PET-OMAD-S+D3(BJ) (machine-learned potential) predicts that rock-salt silver iodide has a volume per atom of 26 Å³/atom. In experiments on AgI (P6mm), the volume is 34.45 Å³/atom (diffraction).

PET-OMat-S+D3(BJ) (machine-learned potential) gives Cd4Mn2Se3Te3 (space group Pm) (-1.2% biaxial strain in the (001) plane) a volume per atom of 30 Å³/atom.

DFT (PBE) predicts that Au2Pd2SnSb (space group Pmm2) has a volume per atom of 22 Å³/atom.

DFT (PBE) gives trigonal Ir₇GeSi (space group P3m1) a volume per atom of 15 Å³/atom.

DFT (r2SCAN) predicts that Nb3MoRu4 (space group Pmmm) (at 5 GPa) has a volume per atom of 15 Å³/atom.

PET-OMat-S+D3(BJ) (machine-learned potential) predicts that rhombohedral WSTe (space group R3m) (biaxial ε_∥ = +1%, (0001) plane) has a volume per atom of 21 Å³/atom.

optB88-vdW predicts that Cd2AsBr (space group R3m) has a volume per atom of 31 Å³/atom.

DFT (PBEsol) gives monoclinic AlGaB₄N₆ (space group Pm) (biaxial ε_∥ = -1%, (001) plane) a volume per atom of 7 Å³/atom.

rev-vdW-DF2 predicts that hexagonal ZrMoTe₄ (space group P6̄m2) (biaxial ε_∥ = +1.5%, (0001) plane) has a volume per atom of 28 Å³/atom.

DFT-LDA gives cubic silver (Ag) (space group Fm3̄m) a volume per atom of 16 Å³/atom. In experiments on it, the volume is 16.87 Å³/atom (diffraction).

SevenNet-0 (machine-learned potential) gives MnRuAs (space group P-62m) a volume per atom of 15 Å³/atom. In experiments on it, the volume is 14.76 Å³/atom (diffraction).

AM05 predicts that rhombohedral Hf₄ZrN₅ (space group R3̄m) (biaxial ε_∥ = +3%, (010) plane) has a volume per atom of 12 Å³/atom.